Calculated properties

Nb$_{3}$Ru$_{2}$Al$_{7}$ (space group Fmmm), biaxially strained by -0.5% in the (100) plane | MACE-MPA-0 (machine-learned potential) | volume per atom 15.7 Å^3/atom
RuCo$_{3}$NiSi$_{10}$ (space group Cm), at 4 GPa | r2SCAN+rVV10 | theoretical energy band gap 0.00 eV
Sr$_{2}$ZrRuO$_{6}$ (space group P4/mmm) | MACE-MPA-0 (machine-learned potential) (remark: not the ground state; without LO-TO splitting) | ω$_{max}$(Γ) 714 1/cm
Mg$_{2}$ZrSiO$_{6}$ (space group R3) | SevenNet-0+D3(BJ) (machine-learned potential) (remark: without LO-TO splitting) | ω$_{max}$(Γ) 704 1/cm
In3P2Sb (space group Imm2) | PBE | K$_{0}$ 50 GPa
La$_{3}$Si$_{2}$ (space group P4/mbm), at 2 GPa | RPBE | volume per atom 27.9 Å^3/atom
RuCoSi$_{4}$ (space group R$\bar{3}$m), at 12 GPa | PBE | relative change in volume ΔV/V$_{0}$ -5.907 %
CrNbO$_{4}$ (space group Cmmm) | PBE | DOS near E$_{F}$ (about ±0.2 eV) 0.148 states/eV per atom | spin polarization P close to the Fermi level 91.65 % | maximum site-projected spin moment 2.941 μB
ZrTiSi$_{2}$ (space group Pmmm) | MACE-MPA-0 (machine-learned potential) | softest optical mode frequency at q = 0 (negative if unstable) -140.0 1/cm
ZrMoMn$_{2}$Ru$_{4}$ (space group R$\bar{3}$m) | PBEsol | volume per atom 14.4 Å^3/atom
Hf$_{3}$ZrO$_{8}$ (space group Pmm2), biaxially strained by +1.6% in the (001) plane | mBJ | theoretical energy band gap 5.32 eV
HfZr$_{2}$O$_{6}$ (space group I4/mmm) | revPBE (remark: doubtful: it includes the strain energy of another functional's geometry) | formation energy -3.35 eV/atom
Ta3Nb2C5 (space group Cm), +1% uniaxial strain along [001] | PBEsol | longest center-to-vertex distance in the Ta coordination polyhedron 2.274 Å | average lateral strain -0.344 %
Sr$_{2}$ZrPbO$_{6}$ (space group P4/mmm) | r²SCAN (remark: doubtful: it includes the strain energy of another functional's geometry) | formation energy -2.72 eV/atom
SiGe (space group P3m1) | PBE0 | theoretical minimum direct band gap 1.849 eV
In$_{5}$P$_{2}$As$_{3}$ (space group Imm2) | PBE | volume per atom 28.3 Å^3/atom
HfZr$_{4}$N$_{5}$ (space group I4/m) | PET-OMat-S (machine-learned potential) (remark: without LO-TO splitting) | ω$_{max}$(Γ) 481 1/cm
Ru2CuAl (space group Pmn21), +4.5% biaxial strain in the (001) plane | r²SCAN | DOS near E$_{F}$ (about ±0.2 eV) 0.864 states/eV per atom
Sb$_{3}$AgSn (space group Cm) | PBE | volume per atom 26.3 Å^3/atom
Ta$_{2}$MoCo$_{9}$ (space group R3m) | MACE-MPA-0 (machine-learned potential) | softest optical mode frequency at q = 0 (negative if unstable) 85.13 1/cm
Nb$_{2}$SSe$_{3}$ (space group P3m1) | r²SCAN (remark: doubtful: it includes the strain energy of another functional's geometry) | formation energy -1.02 eV/atom
NaCl-type SrTe | PBE0@PBE | theoretical minimum direct band gap 4.035 eV [lab value: smallest direct gap = 3.6 eV (optical spectroscopy)]
Cd$_{2}$HgTe$_{3}$ (space group F222) | Stillinger-Weber (force field) | volume per atom 33.9 Å^3/atom
InBAsSb (space group Pmm2) | PET-OMat-S (machine-learned potential) (remark: without LO-TO splitting) | ω$_{max}$(Γ) 570 1/cm
romarchite (SnO), biaxially strained by -2.25% in the (001) plane | PBE+D3 | softest optical mode frequency at q = 0 (negative if unstable) 106.8 1/cm
Al2AsSb (space group C222), -4.5% uniaxial strain along [100] | PBEsol | unit-cell edge length a 5.663 Å | unit cell dimension b 18.00 Å | unit-cell parameter c 6.017 Å | density ρ 4.070 g/cm3 | mean nearest-neighbour distance 2.510 Å | shortest Sb–neighbor distance in the first coordination shell 2.631 Å
Ca3NSb (space group Pm-3m) | PBE0@PBE | theoretical minimum direct band gap 1.976 eV
Ca$_{2}$OsH$_{6}$ (space group Fm$\bar{3}$m), (110) biaxial strain, ε$_{∥}$ = +2%, ε$_{⊥}$ = 0 | PBEsol (remark: without LO-TO splitting) | ω$_{max}$(Γ) 1922 1/cm
MgSiN$_{2}$ (space group R$\bar{3}$m) | MACE-MPA-0+D3(BJ) (machine-learned potential) | total energy with respect to the Pna21 structure 213.6 meV atom⁻¹
Pt$_{2}$Pd$_{3}$Ge$_{2}$Si$_{3}$ (space group P3m1) | PBEsol | formation energy -0.23 eV/atom
VNbO$_{4}$ (space group Cmmm), biaxially strained by -1% in the (100) plane | PBE | unit-cell edge length a 6.647 Å | unit cell dimension b 6.664 Å | unit-cell parameter c 2.971 Å | density ρ 5.245 g/cm3 | mean nearest-neighbour distance 1.988 Å | shortest Nb–neighbor distance in the first coordination shell 2.005 Å
AgLaO$_{2}$ (space group R$\bar{3}$m), at the lattice parameters of NaLaO$_{2}$ | PBEsol | mean nearest-neighbour distance 2.469 Å | average distance from the Ag site to its 6 nearest neighbors 2.629 Å